At the DFT (LDA) level, Co5PtNi4 in P3m1 shows a N(E) within ~0.2 eV of E_F of 1.040 states/eV per atom, a spin polarisation of the electronic states near the Fermi level of -68.17 % and a highest spin magnetic moment among all atomic sites of 1.797 Bohr magnetons.
According to PBE+D3(BJ), Laves phase KBi2 has a formation enthalpy of -0.30 eV/atom.
At the DFT (LDA) level, an ultrathin sheet of ZrNBr (under an in-plane biaxial strain of +2%) shows an ionisation energy of 6.69 eV.
According to DFT (LDA), hexagonal MnFeP in P-62m has a formation enthalpy of -0.62 eV/atom.
According to DFT-HSE06, KTaO3 in Pm-3m ((001) in-plane biaxial strain of -3.6%, no out-of-plane cell relaxation) has a calculated VBM–CBM gap of 3.23 eV. In experiments on unstrained KTaO3 (Pm-3m), the band gap is 3.5 eV (powder, diffuse reflectance).
At the DFT-PBE level, zinc-blende ZnO (-1% (111) biaxial strain) (remark: without LO-TO splitting) shows an ω_max(Γ) of 370 1/cm. Measurements on ZnO (P63mc) find a highest zone-centre phonon of 552 cm⁻¹ (the silent B1 mode, at 10 K, by inelastic neutron scattering, on a single crystal).
At the PET-OMAD-S (machine-learned potential) level, Sr2HgH6 in I4/mmm shows an incompressibility of 39 GPa.
According to PW91, HfZrO4 in P-4m2 (+2.4% uniaxial deformation along [001]) has a calculated VBM–CBM gap of 4.36 eV.
According to DFT-PBEsol, EuGe2-type CaSi2 has an average volume per atom of 20.9 Å³/atom. As measured, CaSi2 (P-3m1) has a volume of 22.25 Å³/atom (diffraction).
According to DFT (LDA), PdNi3Si4 in Pm ((001) in-plane biaxial strain of +3%, no out-of-plane cell relaxation) has a N(E) within ~0.2 eV of E_F of 0.280 states/eV per atom and a direction-averaged in-plane stress σ_ip (positive for tension) of 11.24 GPa.
At the DFT-PBE level, CrZr2N3 in I4/mmm shows a direction-averaged ρλ of 10.44 10⁻¹⁶ Ω m², a basal-plane ρλ of 8.158 10⁻¹⁶ Ω m² and a ρλ along the c-axis of 23.74 10⁻¹⁶ Ω m².
At the DFT-HSE06 level, a sheet of Hf2TiS6 shows an electron affinity (EA) of 5.26 eV.
According to DFT-PBEsol, CoPd in P-6m2 (+2.4% uniaxial deformation along [11-20]) has an average strain perpendicular to the loading direction of -0.744 %.
At the DFT-PBEsol level, chalcopyrite ZnSiAs2 shows a lattice parameter along the a axis of 5.594 Å, a cell parameter along the c axis of 10.93 Å, a ρ of 4.724 g/cm³ and a nearest-neighbor distance averaged over all atoms of 2.387 Å. As measured, it has a = 5.61, c = 10.88 Å (chalcopyrite, 298 K) and a density of 4.7 g/cm³ (chalcopyrite).
At the PET-OMAD-S+D3(BJ) (machine-learned potential) level, Sc5In2GaN8 in Cm (remark: without LO-TO splitting) shows an ω_max(Γ) of 665 1/cm.
According to PET-MAD-S 1.6 (machine-learned potential), Ga3SbAs2 in Imm2 has an incompressibility of 58 GPa.
According to DFT-PBEsol, GaP in R-3m (+0.75% (0001) biaxial strain) has a softest optical mode frequency at q = 0 (negative if unstable) of 72.16 1/cm.
According to rigid-ion Morse (force field), Sn3SiO8 in C2/m (+0.5% (001) biaxial strain) has an average volume per atom of 11.0 Å³/atom.
At the DFT-PBEsol level, ZrTi2VSi4 in Pmmm shows an average volume per atom of 14.6 Å³/atom.
According to optB86b-vdW, Mg3Sb2 in P-3m1 has a softest optical mode frequency at q = 0 (negative if unstable) of 73.30 1/cm.
At the GLLB-SC level, HfZrS4 in P-4m2 shows an orientationally averaged effective hole mass (harmonic average) of 0.487 m_0.
At the DFT-PBE level, MgZn2O3 in R3 shows a m_e* of 0.23 m_0.
According to DFT-PBE, Sc3InN4 in Cmmm (-1% uniaxial deformation along [001]) has a maximum first-shell bond length around indium of 2.365 Å and an average strain perpendicular to the loading direction of 0.214 %.
According to CHGNet 0.3.0 (machine-learned potential), AgPd2FeO4 in C2/m has an incompressibility of 71 GPa.
According to DFT-PBE, AlBAs2 in R3m has an orientationally averaged effective hole mass (harmonic average) of 0.199 m_0.
At the PBE+D3(BJ) level, HfSSe in P3m1 (remark: without LO-TO splitting) shows an ω_max(Γ) of 305 1/cm.
According to DFT-r2SCAN, Ti4Pt3NiGe4 in R3m (+3% (0001) biaxial strain) has a strain along the (0001) plane normal of -2.057 %.
At the DFT-PBEsol level, HfZrC2 in R-3m shows a lattice parameter along the a axis of 3.280 Å, a cell parameter along the c axis of 16.07 Å, a ρ of 9.776 g/cm³, a nearest-neighbor distance averaged over all atoms of 2.313 Å, a distance from carbon to the closest atom in its first coordination shell of 2.308 Å and a maximum first-shell bond length around carbon of 2.331 Å.
At the DFT-PBE level, SnGeSi2O8 in Cmmm (-1.6% (001) biaxial strain) shows a m_e* of 0.29 m_0.
According to DFT-PBEsol, MgHgZnS3 in P3m1 (-0.8% (0001) biaxial strain) has a strain along the (0001) plane normal of 0.661 %.
According to DFT-PBEsol, Co3InSnS2 in R-3m (+0.75% shear strain between [11-20] and [0001]) has a calculated minimum direct band gap of 0.418 eV.
At the PBE+U level, Pb2CdFeO4 in Pmmm shows a net magnetic moment μ of 0.49 μB/atom.